How well do first-principles methods describe Na4MoO5 (P-1)?

Volume
- calculated, r²SCAN: 12.44 Å³/atom
- experiment: 12.72 Å³/atom (diffraction)